Computed values

TiW2NbO8 in Cmm2, (010) surface, 6.9 Å film / HSE06 / WF: 5.19 eV
ScTe in P63/mmc, substitutional gold impurity at the scandium site, 1 in 16 / PBEsol / density of states N(E) averaged over approximately E_F ± 0.4 eV: 0.603 states/eV per atom
ordered NbAs0.25P0.75 in Pc, neutral phosphorus-on-arsenic antisite, 32-atom cell, from the pure elements / PET-OMAD-S (machine-learned potential) / defect formation energy: -0.78 eV
ordered Al0.5Ga1.5SiO5 in Cm / PBEsol / mean high-frequency relative permittivity: 3.592 / directionally averaged long-wavelength refractive index: 1.895
Co3Ir3MoW in P-6m2, neutral missing cobalt atom, 24-atom cell / HSE06 (remark: doubtful) / total spin magnetic moment of the cell: 12.75 Bohr magnetons
La2NiSn4 in Amm2 / MACE-MPA-0 (machine-learned potential) / volume: 26.4 A^3/atom
Ir2RhGa6 in P-3m1, neutral Ga-on-Rh antisite, 36-atom cell, from the pure elements / r²SCAN (remark: doubtful) / defect formation energy: 1.45 eV
CuMnTe2 in P-4m2, neutral Cu interstitial, 32-atom cell / r²SCAN / displacement d_max of the most displaced host atom: 0.139 Å
Ba2Cu2O3, thin film exposing the (100) face, about 13 Å thick (on the ordered crystal's own axes), with Ca for the outermost Ba / HISS / calculated E_gap: 3.58 eV
As2Zn in Pna21 / PET-OMat-S+D3(BJ) (machine-learned potential) / volume: 23.4 A^3/atom [measured: As2Zn (P21/c): volume 23.29 Å³/atom (diffraction)]
FePt5 in C2/m / r²SCAN / a-axis lattice constant: 12.02 Å / b-axis lattice constant: 2.760 Å / unit cell dimension c: 5.548 Å
CrMoN4Ta2 in P-6m2 / PET-OMat-S (machine-learned potential) / polycrystalline shear modulus in the Voigt-Reuss-Hill approximation: 183.7 GPa / E_Hill: 457.5 GPa / elastic stiffness constant C11: 488.4 GPa / elastic stiffness constant C12: 179.3 GPa / elastic stiffness constant C13: 176.2 GPa / elastic stiffness constant C33: 682.7 GPa
CoInIrSc in F-43m, neutral indium-on-scandium antisite, 32-atom cell, from the pure elements / r2SCAN+SOC / defect formation energy: 2.01 eV
AuCa2Pt(010) surface in Amm2, 7.8 Å film / HSE06 / density of states N(E) averaged over approximately E_F ± 0.2 eV: 0.337 states/eV per atom
cotunnite-type MnF2 in Pnma, (001) surface, 10.3 Å film / N12 (remark: not the ground state; doubtful: the cells may differ in a second way, such as a distortion that only some of them made, so their differences needn't come from the stated change) / calculated E_gap: 1.69 eV [measured: bulk MnF2 (phase not stated): band gap 9.9 eV (polymorph uncertain)]
AlGaSSe2 in Cc / HSE06 / calculated E_gap: 3.26 eV
Al2As2InN(010) surface in Cm, 7.5 Å film / LDA (remark: doubtful: it includes the strain energy of another functional's geometry) / surface energy per unit area: 0.70 J/m2
GaRhRuZr(110) surface in F-43m, 11.0 Å film / rVV10 / density of states N(E) averaged over approximately E_F ± 0.2 eV: 0.510 states/eV per atom
Sc2Zn2Sn in P4/mbm, neutral Sc vacancy, 30-atom cell, from the pure elements / r²SCAN / defect formation energy: 3.06 eV
AsCuFeO6Sb in R3 / PBEsol / formation energy from the elements: -1.08 eV per atom
Al2AuGaLa(100) surface in Imm2, 4.3 Å film / WC / WF: 3.87 eV
AlCoNiRh in I-4m2, neutral missing nickel atom, 32-atom cell / r²SCAN / density of states N(E) averaged over approximately E_F ± 0.4 eV: 0.696 states/eV per atom / near-E_F spin polarization: -52.04 % / largest on-site spin moment: 1.863 Bohr magnetons
ordered Hf0.5Ti0.5Pd2O6 in C2/m / SevenNet-0 (machine-learned potential) / bulk elastic modulus: 196 GPa
NbPd12Sn3 in P4/mmm, substitutional arsenic impurity at the tin site (site 2 of 2), 1 in 6 / PET-OMat-S (machine-learned potential) / ΔE_sub: 1.31 eV
MoCo8 in I4/mmm / r²SCAN (remark: doubtful) / softest optical mode frequency at q = 0 (negative if unstable): 154.3 cm⁻¹
MgGa6Al in P4/mmm / rSCAN / density of states N(E) averaged over approximately E_F ± 0.4 eV: 0.350 states/eV per atom
stannite Cu2CdSiTe4 in I-42m, Hf substituting for Cd, 1 in 4 / r²SCAN / calculated energy gap between occupied and unoccupied states: 0.000 eV
M-type LuTaO4 in C2/c, Ca substituting for Ta, 1 in 4 / r²SCAN / a-axis lattice constant: 7.189 Å / b-axis lattice constant: 10.86 Å / unit cell dimension c: 5.217 Å / mean distance between the dopant and its 4 nearest neighbours: 2.272 Å / per-atom volume change ΔV/V_0: 3.180 %
Cs2RbAsF6 in Fm-3m, (110) surface, 10.0 Å film / r2SCAN+rVV10 / CBM depth below vacuum: 1.20 eV
CCrGaNb(11-20) surface in P63mc, 7.5 Å film / PBEsol / magnetic moment: 0.17 μB/atom
W2STe3 in Pm, sheet, 2 layers / rev-vdW-DF2 (remark: doubtful) / WF: 4.51 eV
ordered Hf0.75Ti0.25P(11-20) surface in P3m1, 5.4 Å film / PBEsol / WF: 4.18 eV